Simulation summary

When KTh₂ZrAs₄ (R3̄m) is calculated with DFT (r2SCAN), the energy of formation is -1.28 eV/atom.
When TlGa(BO3)2 (R-3) is calculated with r2SCAN+rVV10, the energy of formation is -2.09 eV/atom.
When CsOsSn₄ (I4/mcm) is calculated with DFT (PBE), the energy of formation is 0.00 eV/atom.
We ran r2SCAN+rVV10 on α-UO₃ (P3̄m1) and found that its energy of formation is -3.20 eV/atom. When UO3 (orthorhombic) is measured, the formation enthalpy is -1223.8 kJ/mol (298 K).
We ran r2SCAN+rVV10 on ZrPdAu (Fdd2) and found that its energy of formation is -0.66 eV/atom.
When K₂TaAsO₆ (Fm3̄m) is calculated with DFT (r2SCAN), the energy of formation is -2.18 eV/atom.
We ran r2SCAN+rVV10 on SnF₃ (R3̄) and found that its energy of formation is -2.61 eV/atom.
We ran r2SCAN+rVV10 on Li₃TcO₅ (C2/m) and found that its energy of formation is -1.91 eV/atom.
When Ra₂Ca₂Bi₂O (I4/mmm) is calculated with r2SCAN+rVV10, the energy of formation is -1.71 eV/atom.
We ran DFT (r2SCAN) on OsAl3 (P63/mmc) and found that its energy of formation is -0.52 eV/atom.
When Ba₂ZnTeO₆ (Fm3̄m) is calculated with r2SCAN+rVV10, the energy of formation is -2.29 eV/atom.
When YPd2Bi (Fm-3m) is calculated with DFT (PBEsol), the energy of formation is -0.76 eV/atom.
When Sr2MnNbO6 (I4/m) is calculated with DFT (r2SCAN), the energy of formation is -2.97 eV/atom.
When Y₂GeCl₂ (R3̄m) is calculated with r2SCAN+rVV10, the energy of formation is -1.96 eV/atom.
We ran DFT (r2SCAN) on CrB-type CaSi (Cmcm) and found that its energy of formation is -0.61 eV/atom. Experiment gives it a formation enthalpy of -99.2 kJ/mol (give or take 0.023, at 298 K, from vapour pressures by Knudsen effusion).
We ran DFT (r2SCAN) on LuAgPb (P6̄2m) and found that its energy of formation is -0.36 eV/atom.